Computed values

1. AlCrMo in I4mm, tetragonal, (110)-oriented surface, 8.7 Å thin film: DFT-PBE (remark: doubtful: it includes the strain energy of another functional's geometry) surface formation energy 2.2 J/m²
2. Sn2CuAu in Imm2, orthorhombic: DFT-PBE mean atomic volume 22 A^3/atom
3. AlN, point defect O_N, substituted fraction x = 1/24: DFT (LDA) (remark: doubtful) net μ_spin per cell 0.003 μB, maximum local spin moment 0.000 μB
4. ordered GaSe0.5S0.5 in P6_3mc, hexagonal, ultrathin sheet, 1-layer slab: DFT (LDA) (remark: doubtful) E_vac − E_VBM 6.1 eV
5. O-form P2O5: DFT-PBEsol lattice constant a 8.134 Å, lattice parameter b 16.43 Å, unit-cell edge length c 5.396 Å; vs lab value: a = 8.115, b = 16.314, c = 5.265 Å (diffraction, on the paper's own axes)
6. WCoP in Pnma, orthorhombic: DFT-r2SCAN mean density of states in a window of roughly ±0.4 eV centred on EF 0.575 states/eV per atom
7. RuZrP in P31m, trigonal: AM05 mean density of states in a window of roughly ±0.4 eV centred on EF 0.536 states/eV per atom
8. WMoS3Se in Pm, sheet, 1 layer: LAK (remark: doubtful) electron affinity χ 4.2 eV
9. SnZrHf2O8 in Immm, orthorhombic: DFT-PBE directionally averaged hole effective mass (harmonic mean) 1.924 m₀, HfSnO4–HfZrO4 mixing energy (Cmmm endmembers as reference) 15.76 meV/atom
10. CsI, (001) film, about 8 Å thick, with Rb for the outermost Cs: DFT (LDA) electron affinity χ 2.1 eV
11. hexagonal Ag2O in P-3m1, trigonal, (10-11)-oriented surface, 12.1 Å thin film: DFT-PBEsol (remark: doubtful: it includes the strain energy of another functional's geometry) surface formation energy 0.8 J/m²
12. ordered Ge0.75Si0.25O2 in P2/m, monoclinic, point defect F_O (site 2 of 4), 12.5% F doping: DFT-r2SCAN lattice constant a 4.502 Å, lattice parameter b 2.827 Å, unit-cell edge length c 9.144 Å, average distance from the impurity site to the 3 nearest atoms 2.204 Å, change in cell volume per atom 8.156 %
13. ordered Sn0.5Si0.5O2 in Cmmm, orthorhombic: MACE-MPA-0 (machine-learned potential) bulk modulus B 227 GPa
14. AlYO3 in R-3c, rhombohedral, (11-20)-oriented surface, 8.0 Å thin film: HSE06@PBE calculated band gap 5.5 eV
15. NbTa2C3 in P-3m1, trigonal, (10-10)-oriented surface, 8.2 Å thin film: DFT-PBEsol vacuum work function 4.3 eV
16. WTiCS in P-6m2, hexagonal, point defect Mo_W, substituted fraction x = 1/8: PET-OMAD-S (machine-learned potential) energy of substitution -0.6 eV